First-principles data

Q: What does DFT-PBEsol give for anti-CdCl2-type dicesium oxide (+3% (0001) biaxial strain) (remark: without LO-TO splitting)?
A: The highest Γ-point phonon frequency is 265 cm-1.

Task: estimate the rev-vdW-DF2 result for As2S2Se (R-3m) (remark: without LO-TO splitting).
Answer: highest Γ-point phonon frequency 313 cm-1

Q: What does DFT-PBEsol give for CuAg (P4/mmm) (remark: without LO-TO splitting)?
A: The highest Γ-point phonon frequency is 216 cm-1.

Task: estimate the rVV10 result for C₇H₁₀O₅ (P1) (at 1 GPa) (remark: without LO-TO splitting).
Answer: highest Γ-point phonon frequency 3092 cm-1

Task: estimate the rigid-ion Morse (force field) result for TiZrSr₂O₆ (C2/m) (remark: without LO-TO splitting).
Answer: highest Γ-point phonon frequency 914 cm-1

Q: What does DFT-PBEsol give for calcium thioaluminate (I422) (-1.6% strain applied along the [100] axis) (remark: without LO-TO splitting)?
A: The highest Γ-point phonon frequency is 508 cm-1.

Q: What does DFT-PBEsol give for Ag₂SrSe₂ (C2/c) (remark: doubtful: it relaxed to a cell whose proportions differ from the given one's by over 8%; without LO-TO splitting)?
A: The highest Γ-point phonon frequency is 198 cm-1.

Q: What does DFT-PBEsol give for Ag₂Mo₅ (C2/m) (remark: without LO-TO splitting)?
A: The highest Γ-point phonon frequency is 242 cm-1.

Task: estimate the BLYP result for dimagnesium iron hexahydride (Fm3̄m) (shear strain of +6.75% between the [110] and [001] directions) (remark: without LO-TO splitting).
Answer: highest Γ-point phonon frequency 1910 cm-1
Experiment gives unstrained Mg2FeH6 (Fm-3m) a highest zone-centre phonon of 1873 cm⁻¹ (Raman and inelastic neutron scattering).

Task: estimate the N12 result for GdSb₂O₄Cl (P4/mmm) (remark: without LO-TO splitting).
Answer: highest Γ-point phonon frequency 544 cm-1

Q: What does EAM (force field) give for Zr2Pd7 (C2/m) (remark: without LO-TO splitting)?
A: The highest Γ-point phonon frequency is 285 cm-1.

Q: What does MACE-MPA-0 (machine-learned potential) give for Pd₂BaO₄ (P2₁/m) (remark: without LO-TO splitting)?
A: The highest Γ-point phonon frequency is 678 cm-1.

Q: What does PET-OMAD-S (machine-learned potential) give for BiGaCdTe (R3m) (remark: without LO-TO splitting)?
A: The highest Γ-point phonon frequency is 182 cm-1.

Q: What does DFT-PBEsol give for AuZrMg (P4/nmm) (remark: without LO-TO splitting)?
A: The highest Γ-point phonon frequency is 260 cm-1.

Q: What does MACE-MPA-0 (machine-learned potential) give for lithium azide (R3̄m) (remark: without LO-TO splitting)?
A: The highest Γ-point phonon frequency is 2245 cm-1.
In experiments on LiN3 (C2/m), the highest zone-centre phonon is 2092 cm⁻¹ (infrared-active asymmetric azide stretch).

Task: estimate the SevenNet-l3i5 (machine-learned potential) result for ScSeS (P-1) (remark: without LO-TO splitting).
Answer: highest Γ-point phonon frequency 283 cm-1

Task: estimate the DFT-r2SCAN result for PtTi₅ (C2/m) (remark: without LO-TO splitting).
Answer: highest Γ-point phonon frequency 286 cm-1

Task: estimate the MACE-MPA-0 (machine-learned potential) result for MoW8 (I4/mmm) (remark: without LO-TO splitting).
Answer: highest Γ-point phonon frequency 232 cm-1

Task: estimate the MACE-MPA-0 (machine-learned potential) result for AlAg₆Ni (P4/mmm) (remark: without LO-TO splitting).
Answer: highest Γ-point phonon frequency 185 cm-1

Task: estimate the MACE-MPA-0 (machine-learned potential) result for Fe₄ReY (F4̄3m) (remark: without LO-TO splitting).
Answer: highest Γ-point phonon frequency 283 cm-1

Task: estimate the PET-OMAD-S (machine-learned potential) result for InIr₂Ca₂ (Immm) (remark: without LO-TO splitting).
Answer: highest Γ-point phonon frequency 213 cm-1

Task: estimate the PET-OMat-S (machine-learned potential) result for SrAuNiBiSb (P4/nmm) (remark: without LO-TO splitting).
Answer: highest Γ-point phonon frequency 222 cm-1

Q: What does DFT-PBEsol give for Mg₅STe₄ (Imm2) (remark: without LO-TO splitting)?
A: The highest Γ-point phonon frequency is 329 cm-1.

Q: What does EAM (force field) give for Co4Pt4Ni (I4/mmm) (remark: without LO-TO splitting)?
A: The highest Γ-point phonon frequency is 250 cm-1.

Q: What does GFN1-xTB (tight binding) give for CdPb₆Te₇ (I4/mmm) (remark: without LO-TO splitting)?
A: The highest Γ-point phonon frequency is 150 cm-1.

Q: What does DFT-PBEsol give for GaAlZnCu₄Mn (P4/mmm) (remark: without LO-TO splitting)?
A: The highest Γ-point phonon frequency is 303 cm-1.

Task: estimate the PET-MAD-S 1.6 (machine-learned potential) result for Na2CdSiS4 (I-42m) (remark: without LO-TO splitting).
Answer: highest Γ-point phonon frequency 519 cm-1

Q: What does PET-OMat-S (machine-learned potential) give for Cr₃TiHf₂C₂ (P3m1) (remark: without LO-TO splitting)?
A: The highest Γ-point phonon frequency is 629 cm-1.

Task: estimate the optB88-vdW result for ZrTiCN (P4/mmm) (remark: without LO-TO splitting).
Answer: highest Γ-point phonon frequency 634 cm-1

Task: estimate the DFT-r2SCAN result for Ag2HgSiSeTe3 (Cm) (remark: without LO-TO splitting).
Answer: highest Γ-point phonon frequency 408 cm-1

Q: What does PET-OMAD-S (machine-learned potential) give for TlCs₂Cl₃ (Immm) (remark: without LO-TO splitting)?
A: The highest Γ-point phonon frequency is 125 cm-1.

Task: estimate the MACE-MPA-0 (machine-learned potential) result for CdRbSbCl₆ (P312) (remark: without LO-TO splitting).
Answer: highest Γ-point phonon frequency 242 cm-1